{"formula": "MoSnS2Se2", "sg": "P3m1, no. 156", "xc": "PBE+D3(BJ)", "V/N [A^3/atom]": 20.8}
{"formula": "Cr4AlCuS8", "sg": "F-43m, no. 216", "case": "at a pressure of 9 GPa", "xc": "DFT-PBE", "net magnetization [μ_B/atom]": 0.85}
{"formula": "SnTiSr2O6", "sg": "P4/mbm, no. 127", "xc": "DFT-PBEsol", "V/N [A^3/atom]": 12.5}
{"formula": "SbTaBr8", "sg": "P2/m, no. 10", "xc": "SevenNet-0+D3(BJ) (machine-learned potential)", "ΔHf [eV per atom]": -0.99}
{"formula": "PbCdCa3Li3", "sg": "R-3m, no. 166", "xc": "MACE-MPA-0 (machine-learned potential)", "Hill-averaged shear modulus GH [GPa]": 9.56, "Hill-averaged Young's modulus [GPa]": 25.07, "elastic tensor component C11 [GPa]": 40.19, "elastic tensor component C12 [GPa]": 12.26, "elastic tensor component C13 [GPa]": 12.33, "elastic tensor component C33 [GPa]": 44.66}
{"formula": "FeBi2ScO6", "sg": "R3, no. 146", "case": "-1% (0001) biaxial strain", "xc": "PBEsol+U", "V/N [A^3/atom]": 12.8}
{"formula": "SiO2", "sg": "C2", "case": "+2% biaxial strain in the (001) plane", "xc": "DFT (LDA)", "calculated Eg^dir [eV]": 6.385, "experimental value": "unstrained SiO2 (P42/mnm): optical gap = 8.75 eV (single crystal, 290 K, optical absorption threshold)"}
{"formula": "Si3CO8", "sg": "C2/m, no. 12", "case": "at a pressure of 8 GPa", "xc": "HSE06@PBE", "calculated Eg^dir [eV]": 5.148}
{"formula": "GeSi2", "sg": "Imm2, no. 44", "case": "at a pressure of 0.5 GPa", "xc": "PET-OMAD-S (machine-learned potential)", "lowest zone-centre optic mode frequency (negative when imaginary) [cm⁻¹]": 95.69}
{"formula": "NiIrGe", "sg": "P6_3/mmc, no. 194", "xc": "PET-OMat-S (machine-learned potential)", "elastic tensor component C11 [GPa]": 24.91, "elastic tensor component C12 [GPa]": 504.0, "elastic tensor component C13 [GPa]": 122.3, "elastic tensor component C33 [GPa]": 271.6, "elastic tensor component C44 [GPa]": 1.11}
{"formula": "cubic diamond (C)", "case": "+4.5% uniaxial strain parallel to [001]", "xc": "GW (G₀W₀@PBE)", "calculated band gap [eV]": 4.84, "experimental value": "unstrained C (diamond, Fd-3m): band gap = 5.5 eV (bulk)"}
{"formula": "AuInCl4", "sg": "R-3m", "xc": "PET-OMat-S+D3(BJ) (machine-learned potential)", "ΔHf [eV per atom]": -0.80}